DFT results

compound & symmetry & expt. & theory & calculated energy gap [eV] \\
\hline
PtTi5O12 & #18 & - & DFT-HSE06 & 2.83 \\
V2O5 & Pnma & V2O5 (orthorhombic Pmmn): optical gap = 2.08 eV (powder, 300 K, UV-vis diffuse reflectance) & DFT-HSE06 & 3.58 \\